Calculations on HfZr2TiO8 (Cmm2) with DFT-r2SCAN yield a G_VRH of 106.6 GPa, an isotropic Young's modulus in the Voigt–Reuss–Hill (VRH) scheme of 275.9 GPa, a polycrystalline Poisson's ratio ν (Hill average) of 0.294, an aggregate compressional wave velocity V_P of 7.723 km s⁻¹ and a polycrystalline shear wave velocity of 4.174 km s⁻¹.
With DFT (LDA), we obtain for FeIrSi₈ (Cmmm) (remark: doubtful: it includes the strain energy of another functional's geometry) a formation energy from the elements of -0.28 eV per atom.
Calculations on TaN (P-62m) (+1.6% biaxial strain in the (0001) plane) with DFT-r2SCAN yield a frequency of the lowest Γ-point optical mode (negative values denote imaginary frequencies) of 146.3 cm-1.
Calculations on Ag₂Cu₂LaLuZn₆ (Imm2) ((010) biaxial strain, ε = +1.6%) with r²SCAN+SOC yield an electronic density of states near the Fermi level (within about 0.4 eV) of 0.465 states/eV per atom.
Calculations on Cd₂Mg₄Se₅Te (P1) (+2% axial strain in the [001] direction) with DFT-HSE06 yield a calculated lowest direct band-gap energy E_dir of 2.606 eV.
Calculations on Zr2CoNi (P21/m) (at 4 GPa) with PET-OMAD-S (machine-learned potential) yield a volume per atom of 15.5 Å3/atom.
Calculations on AuCuPd₂ (P4/mmm) with MN15-L yield an electronic density of states near the Fermi level (within about 0.2 eV) of 0.491 states/eV per atom and an average electron speed at the Fermi level of 5.808 10⁵ m/s.
With DFT-r2SCAN, we obtain for Ag2AlBTeSe3 (P1) (remark: doubtful) an orientationally averaged effective hole mass (harmonic average) of 0.340 m₀.
Calculations on Sn7Si (R3m) with PET-OMAD-S (machine-learned potential) (remark: without LO-TO splitting) yield a highest-frequency Γ mode without LO–TO splitting of 309 cm-1.
With DD-RSH-CAM, we obtain for BiSbSe₃ (P2₁/m) a calculated lowest direct band-gap energy E_dir of 0.998 eV.
Calculations on GeO₄Pb (P4̄2₁m) with DFT-r2SCAN (remark: without LO-TO splitting) yield a highest-frequency Γ mode without LO–TO splitting of 752 cm-1.
With DFT (LDA), we obtain for scheelite-type CaMoO₄ (I4₁/a) a volume per atom of 12.3 Å3/atom. When it is measured, the volume is 12.99 Å³/atom (298 K, diffraction).
Calculations on F (R3̄m) (at 3 gigapascals) with r²SCAN+D3(BJ) (remark: doubtful) yield a calculated lowest direct band-gap energy E_dir of 3.063 eV.
Calculations on C₃NTi₄ (P4/mmm) with PET-MAD-S 1.6 (machine-learned potential) yield a formation energy from the elements of -1.31 eV per atom.
With HSE12, we obtain for AgRhVW (Pmmm) a volume per atom of 14.5 Å3/atom.
Calculations on CdNi₄Pd₂Zn₅ (I4/mmm) with SevenNet-0 (machine-learned potential) yield a formation energy from the elements of -0.30 eV per atom.